{"formula": "CaLa2Zn", "sg": "Immm", "xc": "r2SCAN+SOC", "atomic volume [A^3/atom]": 32}
{"formula": "AlB2-type YSi2", "xc": "PBEsol", "atomic volume [A^3/atom]": 19, "measured": "volume 17.53 Å³/atom (diffraction)"}
{"formula": "Hf2CuGa", "sg": "Fm-3m", "xc": "r2SCAN", "atomic volume [A^3/atom]": 17}
{"formula": "PtAgBi2", "sg": "P-3m1", "xc": "r2SCAN", "atomic volume [A^3/atom]": 25}
{"formula": "BaCu2Sb2Se6", "sg": "P-1", "xc": "PET-OMat-S (machine-learned potential)", "atomic volume [A^3/atom]": 32}
{"formula": "Hf4SbAs", "sg": "Cmcm", "xc": "PET-MAD-S 1.6 (machine-learned potential)", "atomic volume [A^3/atom]": 20}
{"formula": "HoAgTe2", "sg": "P-421m", "xc": "MACE-MPA-0 (machine-learned potential)", "atomic volume [A^3/atom]": 30}
{"formula": "Zr2Ta3Si4", "sg": "P21/c", "xc": "r2SCAN", "atomic volume [A^3/atom]": 17}
{"formula": "MnRu4Ir", "sg": "Pm", "xc": "PET-OMat-S (machine-learned potential)", "atomic volume [A^3/atom]": 14}
{"formula": "Co2AsPS2", "sg": "Pm", "xc": "PET-OMat-S (machine-learned potential)", "atomic volume [A^3/atom]": 14}
{"formula": "NbRu2Fe", "sg": "P4/mmm", "xc": "PBEsol", "atomic volume [A^3/atom]": 14}
{"formula": "Cd4HgS3Te2", "sg": "Cm", "xc": "HSE06", "atomic volume [A^3/atom]": 29}